Computed values

Calculations on LiCdPSe4 [I-4] with PBEsol yield a hole effective mass (harmonic mean over directions) of 0.735 m0, an arithmetic mean of the Voigt and Reuss shear moduli of 8.05 GPa, a Hill Young's modulus EH of 21.56 GPa, a C11 of 32.19 GPa and a C12 of 13.83 GPa.
With PET-MAD-S 1.6 (machine-learned potential), we obtain for MgHgZn₃Te₅ [R3m] a formation energy per atom of -0.60 eV/atom.
Calculations on Ca₅Se₄Te [I4/m] with r2SCAN (remark: doubtful) yield an electron band mass of 0.39 m0.
With OFR2, we obtain for MoRh₂ [Cmcm] a formation energy per atom of -0.25 eV/atom.
In the lab, PtAl2 (Fm-3m) shows a volume of 17.20 Å³/atom (diffraction). Calculations on fluorite-type PtAl₂ with SevenNet-0 (machine-learned potential) yield a volume per atom of 17.5 A^3/atom.
With r²SCAN+rVV10, we obtain for KrCl₂ [P4₂/mnm] (remark: doubtful) an electron band mass of 1.15 m0.
Calculations on In₂SnBi₂ [C2/m] with optB86b-vdW yield a calculated electronic band gap of 0.00 eV.
With SevenNet-l3i5 (machine-learned potential), we obtain for TiCuAl₄ [Amm2] a frequency of the lowest Γ-point optical mode (negative values denote imaginary frequencies) of 77.86 cm^-1.